Computed values

With DFT-r2SCAN, we obtain for the (112) surface of Sc6MnRu5 in Immm a vacuum work function of 3.48 eV.
With DFT-HSE06, we obtain for ordered Mg0.5Zn0.5Te in P3m1 a calculated E_gap of 2.21 eV.
With DFT-r2SCAN, we obtain for Ag5Au4Zn2 in P2/m a magnetic moment of 0.00 Bohr magnetons per atom.
With DFT-r2SCAN, we obtain for the (7 1 -2) facet of Cu2In2MgS5 in Cm a surface energy σ of 0.57 J/m^2.
With DFT-r2SCAN, we obtain for nickel nitride in P6322 a G-modulus of 80 GPa and a Young modulus of 213 GPa.
With DFT-r2SCAN, we obtain for Co3Fe2Ga in P-3m1 a magnetic moment of 1.67 Bohr magnetons per atom.
Calculations on the (001) surface of In31TcTe16Se32 in Cm with r²SCAN+rVV10 (remark: may be polar) yield a surface energy σ of 0.49 J/m^2.
Calculations on TaPt8 in I4/mmm with DFT-r2SCAN yield a density of 20.85 g/cm3, a signed distance to the hull of all other phases (positive above) of -52 meV per atom, an atomisation energy per atom of 6.38 eV per atom and a N(E_F) of 0.86 per eV per atom.
Calculations on MoO12Sc6 in R-3 with DFT-HSE06 yield a calculated direct band gap of 3.93 eV.
Calculations on AlGa2Te3 in C2/m with DFT-r2SCAN yield a magnetic moment of 0.00 Bohr magnetons per atom.
With DFT-r2SCAN, we obtain for the (3 1 -2) facet of Co5Fe4Ge in C2/m a vacuum work function of 4.82 eV.
Calculations on the (102) surface of DyNi4As3 in P4/mmm with RPBE yield a RPBE-calculated carbon adsorption energy ΔE_C* of 2.93 eV.
With DFT-r2SCAN, we obtain for Ba2O6PrSb in R-3 a ΔH_f of -2.83 eV per atom.
With DFT-r2SCAN, we obtain for MoPd in Pmma an average volume per atom of 15.0 Å³/atom.
With DFT-r2SCAN, we obtain for Dy11S16 in P21212 an average volume per atom of 21.3 Å³/atom.
With r²SCAN+U+rVV10, without spin-orbit coupling, at 300 K, we obtain for terbium orthoferrite in Pnma a DOS effective mass of electrons m_de of 3.12 m0 and a hole density-of-states effective mass of 2.89 m0.
With the study of doping limits (r²SCAN+rVV10, against HSE06's band edges), we obtain for Ga2TeS2 in I41md an n-type doping limit (E_CBM − E_F) of 0.41 eV and a p-type doping limit above the VBM of 0.09 eV.
Calculations on the (0 1 0) facet of Ir2O6Sr in Pnma with DFT-r2SCAN yield a vacuum work function of 4.25 eV.
Calculations on Co2La4Sn5 in Amm2 with DFT-r2SCAN yield a magnetic moment of 0.00 Bohr magnetons per atom.
With DFT-r2SCAN, we obtain for Rb2TiP2 in Ibam an effective mass of electrons of 2.25 m0.
With the study of a defect (r²SCAN+rVV10, against HSE06's band edges), we obtain for vanadium on the antimony site in ordered Sb2Se1.5S1.5 in Pmc21 a formation energy of the defect with the Fermi level at mid-gap, under growth conditions that favour it of 1.30 eV.
Calculations on Ni2O9V4 in Cc with DFT-HSE06 yield a calculated direct band gap of 1.20 eV.
With DFT-r2SCAN, we obtain for MgPd6Ta in P4/mmm a G-modulus of 75 GPa and a Young modulus of 196 GPa.
Calculations on Mg2HgSe3 in Cc with DD-RSH-CAM with spin-orbit coupling yield a calculated smallest vertical gap relative to the band gap E_g, both from DD-RSH-CAM of 0.00 eV.
As measured, Ag2TiO3 (C2/c) has a volume of 13.18 Å³/atom (diffraction). Calculations on silver titanate in C2/c with DFT-HSE06 yield an average volume per atom of 13.6 Å³/atom.
Calculations on BC2CsF8 in P21/m with an optimally tuned hybrid (PBE-based) yield a tuned amount of Fock exchange in the short range of 53.3 % and a Wannier function spread (tuning orbital) of 3.51 Å².
Calculations on the (0 2 1) facet of Pd2SbSr2 in C2/c with r²SCAN+rVV10 yield a vacuum work function of 3.16 eV.
With DFT-r2SCAN, we obtain for Mn2Se3 in R-3 a magnetic moment of 1.60 Bohr magnetons per atom.
Calculations on Ac4GeTe3 in Cmmm with DFT-r2SCAN yield an average volume per atom of 37.4 Å³/atom.
Calculations on the (10-11) facet of MoSn2 in P6222 with RPBE yield a ΔE_ads of undissociated N2 at the RPBE level of -0.44 eV.
With r²SCAN+rVV10, we obtain for a neutral selenium vacancy in Nb3Se6V in P6322 (Se-rich conditions) a formation enthalpy of 3.98 eV.
With r²SCAN+rVV10, we obtain for zirconium diselenide in R-3m an average volume per atom of 28.2 Å³/atom.